Comparing methods with experiment: volume

hexagonal close-packed Tm: calculated: PBEsol 28.73 Å³/atom; LDA 27.16 Å³/atom; HSE06 31.21 Å³/atom; r²SCAN 30.57 Å³/atom; PBE 30.35 Å³/atom | lab: 30.10 Å³/atom (diffraction)
KNb4O6 (P4/mmm): calculated: r²SCAN 12.9 Å³/atom; PBE 13.13 Å³/atom | lab: 12.86 Å³/atom (diffraction)
C7H10O4S2 (Cc): calculated: r2SCAN+rVV10 10.02 Å³/atom | lab: 10.67 Å³/atom (298 K, diffraction)
K5Tl3O (Cmcm): calculated: r²SCAN 33.63 Å³/atom | lab: 33.10 Å³/atom (273 K, diffraction)
C6ON4 (P21/c): calculated: r2SCAN+rVV10 13.94 Å³/atom; HSE06+D3 15.04 Å³/atom; r2SCAN+D4 14.53 Å³/atom | lab: 14.86 Å³/atom (100 K, diffraction)
C3H4N6O4 (Pna21): calculated: r2SCAN+rVV10 9.17 Å³/atom | lab: 9.60 Å³/atom (150 K, diffraction)
C6H5Cl3Se (P-1): calculated: r2SCAN+rVV10 13.46 Å³/atom | lab: 13.81 Å³/atom (203 K, diffraction)
SrBi2Ta2O9 (I4/mmm): calculated: r²SCAN 13.44 Å³/atom; PET-OMAD-S (machine-learned potential) 13.33 Å³/atom; HSE06 13.42 Å³/atom; PBEsol 13.35 Å³/atom; r2SCANh 13.33 Å³/atom | lab: 13.85 Å³/atom (diffraction)
K2NaAg3(CN)6 (P-31m): calculated: r²SCAN 19.79 Å³/atom | lab: 20.51 Å³/atom (diffraction)
EuGaSn (P63/mmc): calculated: r²SCAN 26.76 Å³/atom | lab: 26.69 Å³/atom (292 K, diffraction)
Hg3OCl (C2/c): calculated: r²SCAN 23.32 Å³/atom | lab: 22.50 Å³/atom (diffraction)
C2H8N6O2 (Pna21): calculated: r2SCAN+rVV10 8.18 Å³/atom | lab: 8.52 Å³/atom (153 K, diffraction)